First-principles data

YSc2F9 in No. 164 by LDA (remark: doubtful: it includes the strain energy of another functional's geometry) -> E_f -4.20 eV/atom
MgZn2Te3 in No. 156 by r2SCAN+rVV10 -> E_f -0.68 eV/atom
VSnSe4 in No. 10, freestanding sheet, 1L nanosheet by PBE (remark: doubtful: it includes the strain energy of another functional's geometry) -> E_f -0.45 eV/atom
Bi2Te2Se in No. 166 by SCAN (remark: doubtful: it includes the strain energy of another functional's geometry) -> E_f -0.22 eV/atom; vs experiment: formation enthalpy = -101.6 kJ/mol (powder, 298 K, EMF of concentration cells)
ordered Cd0.75Hg0.25S in No. 8 by PBEsol -> E_f -0.51 eV/atom
SrHfNb2O8 in No. 8 by PBE (remark: doubtful: it includes the strain energy of another functional's geometry) -> E_f -2.92 eV/atom
Si6CGe5 in No. 8 by PBEsol (remark: doubtful: it includes the strain energy of another functional's geometry) -> E_f 0.17 eV/atom
HfOS (hafnium oxysulfide) in No. 198 by MACE-MPA-0+D3(BJ) (machine-learned potential) -> E_f -2.79 eV/atom